Simulation summary

Calculations on cubic AlPtTa (No. 216) (-1.2% uniaxial strain along [110]) with LDA yield a volume of 18 Å³/atom. Calculations on trigonal Zn₃Hg₄CdTe₈ (No. 156) with OFR2 yield a volume of 32 Å³/atom. With GFN1-xTB (tight binding), we obtain for trigonal Ti₂N (dititanium nitride) (No. 164) a volume of 12 Å³/atom. Experimentally, Ti2N (I41/amd) has a volume of 12.58 Å³/atom (diffraction). With r2SCAN+D3(BJ)-ATM, we obtain for hexagonal SrI₂ (strontium iodide) (No. 189) a volume of 38 Å³/atom. Experiment gives SrI2 (Pbca) a volume of 41.18 Å³/atom (diffraction). With HSE06, we obtain for trigonal InPbCsCl₆ (No. 149) (-0.8% uniaxial strain along [11-20]) a volume of 38 Å³/atom. With WC, we obtain for cubic FeVSb (+0.5% uniaxial strain along [001]) a volume of 16 Å³/atom. Calculations on hexagonal GaFe (No. 191) with PBEsol yield a volume of 14 Å³/atom. In experiments on GaFe (R-3m), the volume is 13.33 Å³/atom (diffraction). Calculations on rhombohedral barium titanate (+0.5% uniaxial strain along [11-20]) with vdW-DF3-opt2 yield a volume of 13 Å³/atom. Experimentally, unstrained BaTiO3 (R3m) has a volume of 12.83 Å³/atom (diffraction).